Computed values

Formula & Space group & Case & Theory & Calculated VBM–CBM gap [eV] & experimental value \\
\hline
ZnPSe3 & R-3 & - & DD-RSH-CAM & 2.60 & - \\
Ag2LiInBr2Cl4 & P1 & same cell size and shape as Na2LiInBr2Cl4 & r2SCAN0 & 4.10 & - \\
Li2SiF6 & P-31m & - & DFT (PBEsol) & 8.41 & - \\
TaNiSi & F-43m & - & AM05 & 0.00 & - \\
In5AlP4As2 & P3m1 & (0001) in-plane biaxial strain of +2.4% & DD-RSH-CAM & 1.13 & - \\
Ti4Mo & I4/m & - & hybrid DFT (HSE06) & 0.00 & - \\
Cs2Ga2SeTe3 & C2 & - & DFT (LDA) & 1.38 & - \\
4H hexagonal Ag & - & uniaxial [11-20] strain of +2.4% & WC & 0.00 & unstrained Ag (Fm-3m): band gap 0 eV (a metal, no gap) \\
Rb2NaP & P63/mmc & - & rSCAN & 0.59 & - \\
Ag4Cu & I4/mmm & - & BEEF-vdW & 0.00 & - \\
NaSi & P3m1 & - & HSEsol & 0.00 & - \\
TaSi2C3 & P3m1 & uniaxial [0001] strain of +2% & WC & 0.00 & - \\
BaLaZn3In & P3m1 & - & LDA (VWN) & 0.00 & - \\
LiZnAsO4 & I-4 & - & hybrid DFT (HSE06) & 5.13 & - \\
LiY2AuO2Te2 & P-4m2 & - & SCAN & 0.71 & - \\
GaAl2B2N5 & R3m & (0001) in-plane biaxial strain of -2.25% & r2SCANh & 3.49 & - \\
Zr4TeS3 & Pmm2 & - & hybrid DFT (HSE06) & 0.00 & - \\
KTl2Br3 & Immm & - & hybrid DFT (HSE06) & 3.64 & - \\
MgScS2 & R-3m & - & hybrid DFT (HSE06) & 0.00 & - \\
Y2Ni2Ga & Immm & (001) in-plane biaxial strain of +1.5% & hybrid DFT (HSE06) & 0.00 & - \\
AgZn3InTe5 & P1 & - & r2SCAN0 & 2.64 & - \\
Ca2SnO4 & Pbam & (001) in-plane biaxial strain of -1.5% & r2SCAN+rVV10 & 3.53 & unstrained Ca2SnO4 (Pbam): band gap 5.05 eV \\
Be2Mg2Se3Te & R3m & uniaxial [1-100] strain of -2% & hybrid DFT (HSE06) & 1.80 & - \\
SrCoO6Br & P312 & uniaxial [0001] strain of -1% & GLLB-SC & 2.24 & - \\
ScTaC2 & R3m & - & hybrid DFT (HSE06) & 0.00 & - \\
MgCd2Zn2S5 & Imm2 & - & HSEsol & 2.72 & - \\
NbPd2Al & P4/mmm & at 2 GPa & r2SCAN+SOC & 0.00 & - \\
Ga5AlN6 & Cmmm & (001) biaxial strain, ε_∥ = +2%, ε_⊥ = 0 & MS-B86bl & 0.59 & - \\
HfZr4Se10 & P-3m1 & uniaxial [11-20] strain of +1% & TM & 0.42 & - \\
Cu2CdSiSSe3 & Cm & uniaxial [100] strain of +1.6% & PBE0 & 2.31 & - \\
Tl2TiBr6 & C2/m & - & DFT (PBEsol) & 1.29 & - \\
BaSrMo2O8 & Pm & (100) in-plane biaxial strain of -0.8% & DSH & 7.62 & BaSrMo2O8 (alloy, I41/a): band gap 4.71 eV (nanostructure, UV-visible absorption) \\